Simulation summary

monoclinic Al₅Cu₃Ru₂ (C2/m); r2SCAN; V/N: 13.1 A^3/atom
NaCl-type yttrium antimonide; PET-OMat-S (machine-learned potential); V/N: 29.9 A^3/atom [measured: volume 29.28 Å³/atom (diffraction)]
cubic Rh₂LiAs (Fm3̄m); r2SCAN; V/N: 12.7 A^3/atom
tetragonal perovskite strontium zirconate; PET-MAD-S 1.6 (machine-learned potential); V/N: 13.9 A^3/atom [measured: SrZrO3 (Pnma): volume 13.79 Å³/atom (diffraction)]
tetragonal BiYCl₆ (P4/mmm); r2SCAN; V/N: 37.9 A^3/atom
2-MnP4 (P-1); PBEsol; V/N: 14.2 A^3/atom [measured: volume 14.61 Å³/atom (diffraction)]
cubic InSc₃N₄ (P4̄3m); PBE; V/N: 15.0 A^3/atom
orthorhombic VNb₂N₃ (Pmn2₁); PET-MAD-S 1.6 (machine-learned potential); V/N: 10.2 A^3/atom
rhombohedral AlBAsSb (R3m); PBE; V/N: 21.2 A^3/atom
Ti2AgCu (P4mm); PBEsol; V/N: 15.1 A^3/atom
hcp Pd (P63/mmc); PET-OMat-S (machine-learned potential); V/N: 15.4 A^3/atom [measured: Pd (Fm-3m): volume 14.75 Å³/atom (diffraction)]
cubic Rh₄MgCaO₈ (F4̄3m); LDA; V/N: 11.4 A^3/atom
CuNiZn2S8 (P-1); r2SCAN; V/N: 16.5 A^3/atom
PdSeS (P21/c); PET-OMAD-S (machine-learned potential); V/N: 20.2 A^3/atom
ferroelectric lithium niobate; PET-MAD-S 1.6 (machine-learned potential); V/N: 10.5 A^3/atom [measured: volume 10.62 Å³/atom (293 K, diffraction)]
trigonal CaBa₂F₆ (P3̄m1); PBEsol; V/N: 17.3 A^3/atom